Compound & Symmetry & System & experiment & Functional & Remark & Result \\
\hline
ordered Ba$_{0.5}$Sr$_{0.5}$Ga$_2$O$_4$ & P$\bar{3}$1m, no. 162 & $\mathrm{Li_{i}}^{0}$ center, 42-site supercell, all Δμ = 0 relative to the elemental phases & - & MACE-MPA-0 (machine-learned potential) & - & defect formation enthalpy ΔH$_f$ -0.84 eV \\
Ni2 Rh3 & I4/mmm, no. 139 & $\mathrm{Ni_{Rh}}^{0}$ center (next to 8 Ni and 4 Rh), simulation box of 25 atoms & - & PBEsol & - & electron spin polarization in an energy window around E$_F$ -3.81 %; net spin magnetization integrated over the cell 2.534 μ_B; largest local spin magnetic moment μ$_{spin}$ 0.377 μ_B \\
Cl3 Fr2 K1 & P$\bar{3}$m1, no. 164 & - & - & SG4 & - & elastic modulus C$_{44}$ 9.98 GPa; Poisson's ratio ν$_H$ in the Hill approximation 0.289; longitudinal wave velocity of the polycrystalline aggregate 2.291 km s⁻¹; isotropic aggregate V$_S$ 1.247 km s⁻¹; Debye temperature from elastic wave velocities 121.2 K \\
ordered MgPbS$_{1.75}$Se$_{0.25}$ & C2/m, no. 12 & $\mathrm{Va_{Pb}}^{0}$ center (site 2 of 2), 32-site supercell, all Δμ = 0 relative to the elemental phases & - & HSE06 & doubtful: it includes the strain energy of another functional's geometry & defect formation enthalpy ΔH$_f$ 2.43 eV \\
Ge1 Hf1 Te1 & P4/nmm, no. 129 & (1 0 0) slab, 3.8-Å-thick slab & - & SOGGA & doubtful: it includes the strain energy of another functional's geometry & surface energy γ 1.06 J m-2 \\
Cu6 Mn1 Pt2 & C2/m, no. 12 & - & - & HSEsol & not the ground state & theoretical band gap 0.00 eV \\
Hg1 Mg2 Se3 & Cc, no. 9 & $\mathrm{Cd_{Hg}}$ center, 1-in-6 replacement & - & HSE06 & - & theoretical width of the largest electronic gap close to E$_F$ 2.242 eV; theoretical E$_{LUMO}$ − E$_{HOMO}$ 2.242 eV \\
Al4 Co2 Pt1 Ru1 & Cmmm, no. 65 & $\mathrm{Pt_{Ru}}^{0}$ center, simulation box of 32 atoms & - & PBEsol & - & density of states within about 0.4 eV of the Fermi energy 0.379 states/eV per atom; electron spin polarization in an energy window around E$_F$ 7.73 %; net spin magnetization integrated over the cell 2.383 μ_B; largest local spin magnetic moment μ$_{spin}$ 0.464 μ_B \\
Sn3GeSSe7 & P3m1 & neutral S-on-Sn antisite (site 3 of 3), 48-atom cell, from the pure elements & - & PET-MAD-S 1.6+D3(BJ) (machine-learned potential) & - & defect formation enthalpy ΔH$_f$ 2.42 eV \\
Ni3 Sb1 Sn2 & Cmcm, no. 63 & (1 1 0) slab, 5.9-Å-thick slab & - & PBEsol & - & density of states within about 0.2 eV of the Fermi energy 0.621 states/eV per atom \\
Cu2 Ni1 Sc3 & Cmmm, no. 65 & - & - & PBEsol & - & bulk elastic modulus 105 GPa \\
Ba1 O6 Pb1 Ta2 & P4/mmm, no. 123 & - & - & BEEF-vdW & - & density of states within about 0.4 eV of the Fermi energy 0.354 states/eV per atom \\
Fe1 Ni2 Pt1 & I4/mmm, no. 139 & (1 0 0) slab, 7.3-Å-thick slab & - & r2SCAN & doubtful: it includes the strain energy of another functional's geometry & surface energy γ 2.35 J m-2 \\
Y2PdGe & Amm2 & (010) surface, 3.9 Å film & - & PBEsol & - & E$_{vac}$ − E$_{VBM}$ 2.31 eV \\
Ce1 H2 O6 P2 & P$\bar{3}$m1, no. 164 & two-dimensional crystal, N = 3 layers & - & HISS & - & theoretical band gap 4.03 eV \\
Sr2RuPt3Ge4 & P-4m2 & neutral Pt interstitial, 30-atom cell & - & PBEsol & - & density of states within about 0.4 eV of the Fermi energy 0.399 states/eV per atom \\
A15 Nb$_3$Ga & - & - & - & HSE06 & - & density of states within about 0.4 eV of the Fermi energy 0.930 states/eV per atom \\
Cd4ZnSTe4 & R3m & (11-20) surface, 8.9 Å film & - & PET-OMAD-S (machine-learned potential) & - & surface energy γ 0.23 J m-2 \\
Ag1 Sc1 Sr1 Te3 & Cmcm, no. 63 & - & - & mTASK & - & median of the optical transition energies 4.984 eV \\
CaPdCuZn & R3m & (11-20) surface, 6.4 Å film & - & HSE06 & - & theoretical band gap 0.00 eV \\
cubic perovskite barium ruthenate & - & - & saturation moment per atom = 0.16 μB (3C cubic perovskite) & PBEsol & - & total magnetic moment per atom 0.31 μ_B/atom \\
Bi1 Hf1 Mg1 & P4/nmm, no. 129 & (1 0 0) slab, 8.7-Å-thick slab & - & LDA & - & vacuum work function 4.16 eV \\
Ir3Al4 & R-3m & - & - & r2SCAN & - & ΔE$_f$ -0.92 eV per atom \\
Li1 O4 Rb2 V1 & Cmc2$_1$, no. 36 & $\mathrm{Va_{O}}^{0}$ center (site 3 of 3), simulation box of 32 atoms & undoped Li1 O4 Rb2 V1 (orthorhombic Cmc21): band gap = 3.8 eV (powder, UV-vis-NIR diffuse reflectance) & DD-RSH-CAM & doubtful & theoretical width of the largest electronic gap close to E$_F$ 5.047 eV \\